DFT (LDA) gives GeS (Cmcm) an atomic volume of 18.5 Å³/atom. Measurements on GeS (Pnma) find a volume of 20.48 Å³/atom (diffraction).